1. HgIn2Te2 in P2_1/m, No. 11: r2SCAN+rVV10 volume 30 Å³/atom
2. RbTlThCl6 in P-31c, No. 163: r2SCAN+rVV10 volume 35 Å³/atom
3. LiV2F10·2H2O in P1, No. 1: r2SCAN+U+rVV10 volume 10 Å³/atom
4. HgI2 in Cmc2_1, No. 36: r2SCAN+rVV10 volume 39 Å³/atom; vs experiment: volume = 40.75 Å³/atom (diffraction)
5. KCdInCl4 in P2_1/m, No. 11: r2SCAN+rVV10 volume 30 Å³/atom
6. Y8Ge3Se4S in R-3m, No. 166: r²SCAN volume 24 Å³/atom
7. Sr3Cu2IrO9 in P-3m1, No. 164: r²SCAN volume 12 Å³/atom
8. KLuAgTe3 in P2_1/m, No. 11: r2SCAN+rVV10 volume 32 Å³/atom
9. Tc(HF2)F4 in P-1, No. 2: r2SCAN+rVV10 volume 12 Å³/atom
10. Ta5Nb4Au2 in P-1: r²SCAN volume 18 Å³/atom
11. Cs2Sn2Te2Se in C2/m, No. 12: r2SCAN+rVV10 volume 39 Å³/atom
12. BaSn2O3 in Pnn2, No. 34: r²SCAN volume 21 Å³/atom
13. AgVO3 in Cmcm: r²SCAN volume 17 Å³/atom; vs experiment: AgVO3 (C2/c): volume = 14.08 Å³/atom (diffraction)
14. Lu3TaO7 in Pnma, No. 62: r²SCAN volume 13 Å³/atom
15. Li6CaAmO6 in P-31c, No. 163: r²SCAN volume 11 Å³/atom
16. Sr2PtAgSn2 in Pmc21: r²SCAN volume 26 Å³/atom
17. Sc7BiP5 in Cmcm, No. 63: r²SCAN volume 20 Å³/atom
18. Sr5Ga4 in C2/m: r²SCAN volume 33 Å³/atom
19. Sm2Fe17N3 in R-3m: r²SCAN volume 13 Å³/atom
20. LiAlSiO4·H2O in Pna2_1, No. 33: r²SCAN volume 11 Å³/atom; vs experiment: volume = 10.55 Å³/atom (diffraction)
21. AgCrHfS4 in Imma, No. 74: r²SCAN volume 20 Å³/atom
22. Zr6IrIn in R-3: r²SCAN volume 21 Å³/atom
23. CeYGa2Br2 in P3m1, No. 156: r2SCAN+rVV10 volume 27 Å³/atom
24. BaPaTaO6 in P-31c, No. 163: r²SCAN volume 17 Å³/atom